Calculated properties

With PBEsol, we obtain for Au2SiTe4Zn (No. 82) a volume of 29 Å3/atom.
Calculations on La3O6Y (No. 8) with MACE-MPA-0+D3(BJ) (machine-learned potential) yield a volume of 16 Å3/atom.
With HSE12, we obtain for CoCu3Pt2 (No. 63) (remark: doubtful) a volume of 13 Å3/atom.
With SevenNet-0 (machine-learned potential), we obtain for FeMn2Si3 (No. 65) a volume of 14 Å3/atom.
Calculations on Zn2Ge (Fm-3m) with PET-MAD-S 1.6 (machine-learned potential) yield a volume of 18 Å3/atom.
Calculations on Mg5Ti3 (No. 139) with r2SCAN yield a volume of 20 Å3/atom.
With r2SCAN, we obtain for Pd2Mg3 (P-3m1) a volume of 19 Å3/atom.
Calculations on rutile VO2 (P42/mnm) with HSE06 yield a volume of 10 Å3/atom. Experimentally, it has a volume of 9.77 Å³/atom (diffraction).
With HSEsol, we obtain for Al5P3Se3 (No. 25) a volume of 22 Å3/atom.
With rVV10, we obtain for Hf3S4Te2 (No. 12) (under biaxial strain of +2% in the (100) plane) a volume of 27 Å3/atom.
Calculations on CN3RuTi3 (No. 25) with SevenNet-l3i5 (machine-learned potential) yield a volume of 10 Å3/atom.
With r²SCAN+SOC, we obtain for HfTa3W2 (No. 123) a volume of 18 Å3/atom.
Calculations on Hf3Rh2Ti (No. 99) with SCAN yield a volume of 17 Å3/atom.
Calculations on P4Sc3V (No. 156) with PET-OMat-S (machine-learned potential) yield a volume of 18 Å3/atom.
Calculations on TaIrAuNi (I-4m2) with r2SCAN yield a volume of 15 Å3/atom.
Calculations on Heusler GaNbRu2 with HISS yield a volume of 14 Å3/atom.